According to DFT-r2SCAN, hexagonal Ca2MnAl3 (space group P63/mmc, No. 194) has a modulus of elasticity in shear of 51 GPa and an E of 118 GPa.
In experiments on LiYO2 (P21/c), the volume is 12.87 Å³/atom (diffraction). According to DFT-r2SCAN, tetragonal LiYO2 has a volume per atom of 12.8 Å^3/atom.
At the DFT-r2SCAN level, tetragonal ZrSn2O4 (space group I4/mmm, No. 139) shows a crystallographic density Dx of 6.31 g/cc, an E_compound − E_competing phases of 75 meV/atom and a cohesive energy of 5.70 eV atom⁻¹.
At the DFT-r2SCAN level, trigonal Fe4RhPd (space group P3m1, No. 156) shows a volume per atom of 13.1 Å^3/atom.
According to r2SCAN+DMFT at 600 K, cubic Sr2MnGeO6 (space group Fm-3m, No. 225) (double counting: following, kelvin: 600) has a magnetic-ion contribution to the states at the poorer edge of the DMFT gap (0 if there is no gap or a wide band sets it) of 61 %.
According to r2SCAN+rVV10, monoclinic CoGaNbS4 (space group Pc, No. 7) has a volume per atom of 19.1 Å^3/atom.
At the DFT-r2SCAN level, TiFe2B4 (space group Immm) shows a volume per atom of 8.3 Å^3/atom.
At the DFT-r2SCAN level, ScCrO3 (space group Pnma) shows a volume per atom of 9.9 Å^3/atom.
At the DFT-r2SCAN level, orthorhombic LiAlH4 (space group Pban, No. 50) shows a modulus of elasticity in shear of 13 GPa and an E of 32 GPa.
According to r2SCAN+rVV10, orthorhombic N3S4Cl (space group Cmcm, No. 63) has a crystallographic density Dx of 2.02 g/cc, an E_compound − E_competing phases of 411 meV/atom and a cohesive energy of 3.15 eV atom⁻¹.
At the r2SCAN+rVV10 level, triclinic La2TiWS6 (space group P1, No. 1) shows a largest atomic magnetic moment of 0.63 μB, a μ_0M_s of 0.00 T and a spin polarization ratio at the Fermi energy (absolute value) of 0.00 %.
According to r2SCAN+U, by a search for non-collinear orders, hexagonal FeRhO3 (space group P63/mmc, No. 194) has a net magnetisation with non-collinear spins allowed of 0.00 μB per formula unit.
According to r2SCAN+U, tetragonal Mo3ReO12 (space group P4, No. 75) (without spin polarization) has an E_f of -1.88 eV atom⁻¹.
According to r2SCAN+rVV10, orthorhombic NbCo2As3 (space group Pmn21, No. 31) has a crystallographic density Dx of 8.25 g/cc, an E_compound − E_competing phases of 20 meV/atom, a cohesive energy of 4.73 eV atom⁻¹ and a DOS at EF of 0.33 per eV per atom.
According to DFT-r2SCAN, monoclinic Sr3Cu2O4 (space group C2/c, No. 15) has a volume per atom of 15.4 Å^3/atom.
At the DFT-r2SCAN level, orthorhombic BaTe2O7 (space group Cmcm, No. 63) shows a magnetic moment per atom of 0.00 μ_B/atom.